tetragonal MgO (magnesium oxide) (P42/mnm, no. 136), uniaxial [001] strain of +2% / PBE0@PBE / calculated bandgap: 5.7 eV [expt.: unstrained MgO (rock salt, Fm-3m): band gap = 7.7 eV]
NiAs-type molybdenum mononitride (P63/mmc, no. 194), uniaxial [1-100] strain of +3% / PBE / average volume per atom: 10 A^3/atom [expt.: unstrained MoN (P63mc): volume = 10.01 Å³/atom (diffraction)]
trigonal CaZrO3 (calcium zirconate) (P3m1, no. 156) / LDA (remark: without LO-TO splitting) / top zone-centre optical mode: 630 cm^-1
MnP-type iron arsenide, +1.2% (010) biaxial strain / PBE / total magnetic moment per atom: 0.0 Bohr magnetons per atom
In2GaAs2Sb (P-3m1), -0.8% biaxial strain in the (0001) plane / MACE-MPA-0 (machine-learned potential) / lowest ω_opt(Γ) (< 0 if imaginary): 51.59 cm^-1
orthorhombic Ta2TiNbO8 (Imm2, no. 44) / PBE / ρ: 7.421 g/cc / average nearest-neighbour interatomic distance: 2.017 Å / lattice constant a: 6.828 Å / b: 6.905 Å / unit cell dimension c: 5.986 Å / avg. NN distance at the Nb site (6 neighbors): 2.078 Å
wurtzite gallium nitride (P63mc, no. 186), +1.5% shear deformation between [1-100] and [0001] / PET-OMat-S (machine-learned potential) / energy relative to the unstrained structure: 0.905 meV atom⁻¹ / shear stress: 1.577 GPa
rhombohedral MoCo3Ge4 (R3, no. 146) / PBEsol / average volume per atom: 13 A^3/atom
tetragonal PbGeC2 (P-4m2, no. 115), under uniaxial strain of +2% in the [110] direction, other dimensions fixed / PBEsol / average nearest-neighbour interatomic distance: 2.090 Å / minimum distance from Pb to its nearest neighbors: 2.258 Å / d_max from Pb to its first coordination shell: 2.258 Å
monoclinic BaSrTi2O6 (BST50) (Cm, no. 8), -1.5% (001) biaxial strain / PBE / energy relative to the unstrained structure: 1.580 meV atom⁻¹ / average in-plane stress (σxx + σyy)/2 (tensile > 0): -1.381 GPa
monoclinic Ta2Br (C2/m, no. 12) / PBEsol (remark: without LO-TO splitting) / top zone-centre optical mode: 187 cm^-1
GaAl2N3 (Cmc21), +3% shear strain between [010] and [100] / PBEsol / electron band mass: 0.28 m0
monoclinic Pd2Au3Ag (C2/m, no. 12), +1% (001) biaxial strain / r2SCAN (remark: doubtful: two programs disagree under PBEsol) / energy relative to the unstrained structure: 2.037 meV atom⁻¹
orthorhombic ZrPtSi2 (Pmc21, no. 26) / PET-OMAD-S (machine-learned potential) / Hill-averaged shear modulus GH: 59.42 GPa / polycrystalline Young's modulus (Hill): 156.9 GPa / Hill-averaged Poisson ratio: 0.320 / longitudinal wave velocity of the polycrystalline aggregate: 5.067 km s⁻¹ / polycrystalline transverse sound velocity: 2.604 km s⁻¹ / elastic Debye temperature θD: 343.0 K
monoclinic Li2MnF5 (C2/c, no. 15), uniaxial [010] strain of +1% / PBEsol (remark: not the ground state) / largest atomic spin magnetic moment: 3.155 μ_B / energy relative to the unstrained structure: 0.243 meV atom⁻¹ / applied uniaxial stress (σ > 0 for tension): 0.740 GPa
monoclinic Hf3CN2 (P2/m, no. 10), +1% (100) biaxial strain / r2SCAN / density of states N(E) averaged over approximately EF ± 0.4 eV: 0.246 states/eV per atom / energy relative to the unstrained structure: 4.180 meV atom⁻¹ / average in-plane stress (σxx + σyy)/2 (tensile > 0): 5.777 GPa